## Ag3Cu2NiSn2 (space group R3m), at 4 GPa
PBEsol results
average volume per atom: 15.4 Å³/atom

## K2GeCl6 (space group I4/m)
PBEsol+D3 results
remark: doubtful
minimum optical phonon frequency ω_min at the Γ point (imaginary modes negative): 25.29 cm⁻¹

## Hf2CAs (space group P6_3/mmc), under biaxial strain of -1% in the (0001) plane
PBEsol+SOC results
density of electronic states g(E) within roughly 0.2 eV on either side of the Fermi level: 0.594 states/eV per atom
ΔE vs. the undeformed cell: 2.729 meV/atom
average of the two in-plane principal stresses (tension taken as positive): -2.537 GPa

## BeO (space group F-43m)
PET-MAD-S 1.6 (machine-learned potential) results
ΔE relative to P42/mnm: -0.05 meV/atom

## V2Mn3Al (space group P4/mmm)
LAK results
remark: doubtful
net magnetization: 0.75 μ_B/atom

## BaGe3Te4 (space group Pm), +1.5% biaxial (100) strain at constant perpendicular cell length
r2SCAN results
average nearest-neighbor distance ⟨d_NN⟩: 2.835 Å
distance from barium to the closest atom in its first coordination shell: 3.430 Å
first-shell Ba bond distance (max.): 3.747 Å

## InAl4N2Sb3 (space group R3m)
r2SCAN results
E_f: -0.09 eV/atom

## ordered Ta2.5Nb0.5Si2 (space group P4/m)
WC results
density of electronic states g(E) within roughly 0.2 eV on either side of the Fermi level: 0.599 states/eV per atom

## Fe2Pt3Pd7 (space group C2/m)
r2SCAN results
average volume per atom: 14.6 Å³/atom

## Cu3ZnAl2 (space group Imma)
PBEsol results
density of electronic states g(E) within roughly 0.4 eV on either side of the Fermi level: 0.193 states/eV per atom

## carbon diselenide (CSe2) (space group P4_2/mnm), starting from the P41212 structure
evGW0@PBEsol results
calculated VBM–CBM gap: 4.88 eV

## CoNiAuAgSn4 (space group Cm)
PET-OMat-S (machine-learned potential) results
average volume per atom: 20.2 Å³/atom

## TaCoNi2Al4 (space group P4/mmm)
PBEsol results
net magnetization: 0.10 μ_B/atom

## NbV2Sb (space group Ama2)
r2SCAN+D3(BJ) results
density of electronic states g(E) within roughly 0.2 eV on either side of the Fermi level: 0.528 states/eV per atom

## AuZnI3 (space group C2/m), on the lattice of InZnI3
HSEsol results
remark: doubtful: a control may not isolate what it is meant to, or may not be quite as described
calculated VBM–CBM gap: 3.20 eV

## Al2NP (space group Pmn2_1)
SOGGA11 results
B_0: 123 GPa

## Ga7P2As3Sb2 (space group Cm), at 1 GPa
r2SCAN results
unit cell dimension a: 28.87 Å
cell length b: 4.040 Å
c-axis lattice parameter: 5.699 Å
crystal density: 5.190 g/cm³
average nearest-neighbor distance ⟨d_NN⟩: 2.431 Å
distance from arsenic to the closest atom in its first coordination shell: 2.441 Å

## Ca2Au5Al2 (space group P4/mmm), under biaxial strain of -0.5% in the (100) plane
r2SCAN results
remark: doubtful
density of electronic states g(E) within roughly 0.2 eV on either side of the Fermi level: 0.419 states/eV per atom

## Ga2O6BrCl (space group R3m)
HSE06 results
average volume per atom: 18.4 Å³/atom

## SnCd3STe3 (space group P3m1), under biaxial strain of -1.6% in the (11-20) plane
HSE06 results
calculated VBM–CBM gap: 0.46 eV

## Ag3TlHfS4 (space group P-43m)
HSE06 results
crystal density: 5.537 g/cm³
average nearest-neighbor distance ⟨d_NN⟩: 2.544 Å
unit cell dimension a: 6.303 Å
average nearest-neighbor distance at the 4-coordinate Hf site: 2.384 Å

## Na2MnF6 (space group P-31m)
HSE06 results
net magnetization: 0.33 μ_B/atom

## Ce2CuO4 (space group I4/mmm)
SevenNet-l3i5 (machine-learned potential) results
G_VRH: 42.25 GPa
polycrystalline Young's modulus (Hill): 114.0 GPa
single-crystal elastic constant C11: 229.9 GPa
single-crystal elastic constant C12: 138.7 GPa
single-crystal elastic constant C13: 54.24 GPa
single-crystal elastic constant C33: 200.0 GPa

## LiCu2InTiSe4 (space group P-42m)
PET-OMat-S (machine-learned potential) results
single-crystal elastic constant C11: 53.95 GPa
single-crystal elastic constant C12: 26.77 GPa
single-crystal elastic constant C13: 26.00 GPa
single-crystal elastic constant C33: 48.76 GPa
single-crystal elastic constant C44: -7.83 GPa

## MnZnGa4O8 (space group F-43m)
HSE06 results
maximum spin magnetic moment on a single atom: 4.525 μ_B

## Eu2PBr (space group R-3m), under uniaxial strain of -1% in the [11-20] direction
r2SCAN results
calculated VBM–CBM gap: 0.00 eV

## Ba4Mg3Cd (space group P4/mmm)
PET-OMAD-S (machine-learned potential) results
single-crystal elastic constant C44: 17.12 GPa
polycrystalline Poisson's ratio ν (Hill average): 0.248
longitudinal sound speed in the polycrystalline material: 2.873 km/s
transverse acoustic velocity v_T in polycrystalline form: 1.663 km/s
θ_D from elastic constants: 163.1 K

## BeCaO2 (space group I-42d), under biaxial strain of +1% in the (001) plane
HSE06 results
calculated direct gap E_g,dir: 6.611 eV
median energy of optical excitations: 11.87 eV
ΔE vs. the undeformed cell: 1.462 meV/atom
average of the two in-plane principal stresses (tension taken as positive): 2.276 GPa

## LiGe2 (space group R-3m)
PET-OMat-S (machine-learned potential) results
E_f: -0.12 eV/atom

## Zr8OsRu (space group P-1), under uniaxial strain of +1.6% in the [001] direction
r2SCAN+SOC results
calculated VBM–CBM gap: 0.00 eV

## Sn6SiO8 (space group F-43m)
r2SCAN results
average volume per atom: 18.5 Å³/atom
experimental value: Sn6SiO8 (P63mc): volume 18.77 Å³/atom (diffraction)

## NaPdAu3C6N6 (space group P312)
MACE-MPA-0 (machine-learned potential) results
remark: doubtful: it relaxed to a cell whose proportions differ from the given one's by over 8%
average volume per atom: 18.9 Å³/atom